Simulation summary

formula; symmetry; system; theory; result; expt.
NbGaAl2; I4/mmm, No. 139; -; r²SCAN; "shear modulus 111 GPa; Young's modulus 263 GPa"; -
BeAu2O3(OH)F; Cmcm, No. 63; -; r2SCAN+rVV10; formation energy -1.2 eV/atom; -
Ba2PtGeBN; Imm2, No. 44; -; r2SCAN+rVV10; "shear modulus 19 GPa; Young's modulus 51 GPa"; -
Sr2IrTaO6; I4/m, No. 87; -; r²SCAN; net magnetic moment 0.0 μB/atom; -
Hg13Se2; C2/m; no spin; r2SCAN+rVV10; volume 26 Å³/atom; -
NaMn6Ti8O24; Pmmm, No. 47; -; HSE06; formation energy -2.7 eV/atom; -
ThAl4C4; I4, No. 79; -; r²SCAN; "density 5.71 g/cm³; cohesive energy 5.97 eV/atom"; -
LiSc2Ti2N5; P-1, No. 2; -; HSE06; formation energy -1.7 eV/atom; -
ordered MgSiAs0.5P1.5; C2, No. 5; -; the study of doping limits (r2SCAN, against HSE06's band edges); "n-type doping limit below the conduction-band bottom -0.28 eV; p-type doping limit above the valence-band top 0.31 eV; higher doping limit 0.31 eV"; -
AgPb3SiSe4Br3; P63, No. 173; As substituting for Se; the study of a defect (r2SCAN, against HSE06's band edges, with one trapped carrier's self-interaction removed); "defect's formation energy in mid-gap, under the growth that favours it 1.03 eV; peak energy of the acceptor's emission 1.33 eV"; -
orthorhombic Cs2MoO4; -; -; r²SCAN; bulk modulus 22 GPa; -
TiV2MoO10; P4/n; -; G0W0@r2SCAN; calculated excess of the least direct gap over the band gap by G0W0, before the exciton 0.00 eV; -
ScNbO4; C2/m, No. 12; -; HSE06; calculated least direct gap 5.32 eV; ScNbO4 (P2/c): optical gap = 4.8 eV (from a fit with excitons, not a Tauc plot, at room temperature, by diffuse reflectance, on a powder)
NaLuPt6Ag2B2(0001) surface; P6/mmm, No. 191; -; r²SCAN; surface energy 1.1 J/m2; -
Fe2ZrSi; Fm-3m, No. 225; -; r²SCAN; "density 7.51 g/cm³; energy above competing phases 257 meV/atom; cohesive energy 5.19 eV/atom"; -
ReRuAlSi2; I4mm; -; r²SCAN; "shear modulus 153 GPa; Young's modulus 377 GPa"; -
Sr3PbSe4; I-43m, No. 217; -; r2SCAN+rVV10; "density 5.40 g/cm³; energy above competing phases 10 meV/atom; cohesive energy 4.41 eV/atom"; -
SrZnO2; Pnma, No. 62; -; HSE06; net magnetic moment 0.0 μB/atom; -
V4Os; I4/m, No. 87; -; r²SCAN; "density 9.89 g/cm³; energy above competing phases 22 meV/atom; cohesive energy 5.70 eV/atom; states at Fermi level 0.71 per eV per atom"; -
BaIr3O6; Cmcm, No. 63; -; r²SCAN; "density 8.81 g/cm³; energy above competing phases 110 meV/atom; cohesive energy 5.28 eV/atom; states at Fermi level 0.34 per eV per atom"; -
Ba16GdSc15O40(201) surface; Pm, No. 6; -; r²SCAN; surface energy 0.8 J/m2; -
NaThIr3Si3; P4/nmm; -; r2SCAN+rVV10; volume 18 Å³/atom; -
rock-salt PrO; -; -; r²SCAN; "density 7.95 g/cm³; energy above competing phases 52 meV/atom; states at Fermi level 0.39 per eV per atom"; -
Rb3Mg2ZnAs3; Cmcm, No. 63; -; HSE06+D3; formation energy -0.6 eV/atom; -
Ti3WC4; R-3m, No. 166; -; r²SCAN; "density 7.70 g/cm³; energy above competing phases 4 meV/atom; cohesive energy 7.36 eV/atom; states at Fermi level 0.10 per eV per atom"; -
Y2HfTa2Ge4; P41, No. 76; -; r²SCAN; mean energy of a set of vacancies 2.27 eV; -
Ca3Ga2As2S2; P63/mmc, No. 194; -; r²SCAN; formation energy -1.5 eV/atom; -
AlTiO3(111) surface; P-1, No. 2; -; r²SCAN; ionization energy 3.3 eV; -
Co12Al11P; C2/m, No. 12; -; r²SCAN; net magnetic moment 0.0 μB/atom; -
inverse perovskite La3InO(110) surface; -; -; r²SCAN; work function 2.7 eV; -
CsBe2ScAl6V2O18; R-3m, No. 166; compare: mixture; RPBE; "volume in RPBE 12.78 Å³ per atom; formation energy in RPBE -2.657 eV per atom"; -
half-Heusler TiCoAs; -; ion: H, by: interstitial, charge: 0; the learned potential PET-MAD (on structures that it relaxed and DFT didn't); "migration barrier for interstitial H in a neutral cell along the easiest path, by a learned potential 0.63 eV; migration barrier for interstitial H in a neutral cell in all three directions, by a learned potential 0.63 eV"; -